Calculations on orthorhombic CaFeOS in #63 with AM05 yield a calculated band gap E_g of 0.0 eV. In the lab, CaFeOS (polar hexagonal layered, CaZnOS type, P63mc) shows a band gap of 1.43 eV (powder, diffuse reflectance UV-visible spectroscopy).